First-principles data

RuTi₃ (P4/mmm)
functional: revTPSS
volume: 15.4 Å³ per atom

Ba₃La (Pmm2)
functional: r2SCAN
volume: 54.9 Å³ per atom

Ba₄O₁₂PbZr₃ (Im3̄m), uniaxial strain ε = +0.8% along [111]
functional: r2SCANh
volume: 15.0 Å³ per atom

Al₃NiTa₂ (P6₃/mmc)
functional: PBEsol
volume: 14.5 Å³ per atom

Mo₅TaTi₂ (I4/mmm)
functional: r2SCAN+SOC
volume: 15.9 Å³ per atom

ordered Cd₀.₄Zn₀.₆S₀.₂Se₀.₈ (R3m), -3% (112̄0) biaxial strain
functional: PBEsol
volume: 23.1 Å³ per atom

Cu3Pt (Pm-3m)
functional: MS2
volume: 12.3 Å³ per atom

alpha′-gallium(III) sulfide (Cc), +2.4% (001) biaxial strain
functional: SCAN+rVV10
volume: 22.4 Å³ per atom
lab value: unstrained Ga2S3 (Cc): volume = 21.34 Å³/atom (294 K, diffraction)